Within MACE-MPA-0 (machine-learned potential), ScGaAlN3 in P3m1 is found to have a bulk modulus B_0 of 225 GPa. gamma-copper(I) chloride was studied in GGA-PBEsol, where its bulk modulus B_0 equals 63 GPa. In the lab, it shows a bulk modulus of 39.33 GPa (zincblende, single crystal, adiabatic, ultrasonic pulse). Within PET-OMat-S (machine-learned potential), MoCoAgCu in F-43m is found to have a bulk modulus B_0 of 169 GPa. Ba4Se3S in Pm-3m was studied in PET-OMAD-S (machine-learned potential), where its bulk modulus B_0 equals 40 GPa. Within GGA-PBEsol, BrH3K4 in Pm-3m, cubic is found to have a bulk modulus B_0 of 15 GPa. Within GGA-PBEsol, half-Heusler AuScSn in F-43m, cubic is found to have a bulk modulus B_0 of 102 GPa. rock-salt calcium sulfide was studied in GGA-PBE, where its bulk modulus B_0 equals 57 GPa. Experiment gives CaS (Fm-3m) a bulk modulus of 64 GPa. Within PET-OMAD-S (machine-learned potential), SiC in P3m1 is found to have a bulk modulus B_0 of 213 GPa. Experiment gives SiC (β (cubic), F-43m) a bulk modulus of 210 GPa. wurtzite aluminum phosphide in P63mc, hexagonal was studied in GGA-PBEsol, where its bulk modulus B_0 equals 87 GPa. As measured, AlP (F-43m) has a bulk modulus of 95 GPa. LaSnPb2 in P4/mmm was studied in GGA-PBE, where its bulk modulus B_0 equals 50 GPa. CMoV in P3m1, trigonal was studied in PET-OMat-S (machine-learned potential), where its bulk modulus B_0 equals 235 GPa. ScP in Fm-3m (on the lattice of ScAs) was studied in PET-OMat-S (machine-learned potential), where its bulk modulus B_0 equals 64 GPa. W2Al3 in I4/mmm was studied in GGA-PBEsol, where its bulk modulus B_0 equals 163 GPa. Al3As2P in I-4m2, tetragonal was studied in PET-OMAD-S (machine-learned potential), where its bulk modulus B_0 equals 72 GPa. AuAg2Sn in P3m1 was studied in SevenNet-0 (machine-learned potential), where its bulk modulus B_0 equals 68 GPa. Within GGA-PBEsol, GeTiW in I4mm, tetragonal is found to have a bulk modulus B_0 of 198 GPa. Within GGA-PBEsol, delafossite silver indium oxide in R-3m, rhombohedral is found to have a bulk modulus B_0 of 125 GPa. Within SevenNet-0 (machine-learned potential), Bi2La3Sr in Immm, orthorhombic is found to have a bulk modulus B_0 of 40 GPa. Within GGA-PBEsol, zinc-blende Si0.5Ge0.5 in F-43m, cubic is found to have a bulk modulus B_0 of 82 GPa. Within GGA-PBEsol, AlPb in P4/mmm, tetragonal is found to have a bulk modulus B_0 of 53 GPa. Within PET-OMAD-S (machine-learned potential), Mg2TiSnO6 in R3 is found to have a bulk modulus B_0 of 154 GPa. In2AlP2As in P3m1 was studied in GFN1-xTB (tight binding), where its bulk modulus B_0 equals 64 GPa. Ti in Fm-3m was studied in GGA-PBEsol, where its bulk modulus B_0 equals 115 GPa. Experimentally, Ti (P63/mmc) has a bulk modulus of 105.1 GPa (300 K). B4LaRu6Y in P6/mmm, hexagonal was studied in PET-OMAD-S (machine-learned potential), where its bulk modulus B_0 equals 217 GPa. cubic gallium arsenide (P = 4 GPa) was studied in GGA-PBEsol, where its bulk modulus B_0 equals 88 GPa. Experimentally, GaAs (zincblende, F-43m) at ambient pressure has a bulk modulus of 78.9 GPa (low-temperature limit). Within GGA-PBEsol, cubic boron phosphide (P = 20 GPa) is found to have a bulk modulus B_0 of 240 GPa. Experiment gives BP (F-43m) at ambient pressure a bulk modulus of 172 GPa. Within r²SCAN, N4W3Zr in Pm-3m, cubic is found to have a bulk modulus B_0 of 344 GPa. Within GFN1-xTB (tight binding), AsGa2InP2 in P3m1, trigonal is found to have a bulk modulus B_0 of 69 GPa. B19 AuCd in Pmma was studied in PET-OMAD-S (machine-learned potential), where its bulk modulus B_0 equals 109 GPa. Within GGA-PBEsol, cubic magnesium germanide is found to have a bulk modulus B_0 of 53 GPa. Measurements on Mg2Ge (Fm-3m) find a bulk modulus of 54.6 GPa (single crystal, from measured single-crystal elastic constants). Within GGA-PBEsol, C2SiTi in P-4m2, tetragonal is found to have a bulk modulus B_0 of 190 GPa. Within GGA-PBEsol, wurtzite boron nitride (-1.6% isotropic strain within the (11-20) plane) is found to have a bulk modulus B_0 of 427 GPa. When unstrained BN (wurtzite, P63mc) is measured, the bulk modulus is 400 GPa (300 K).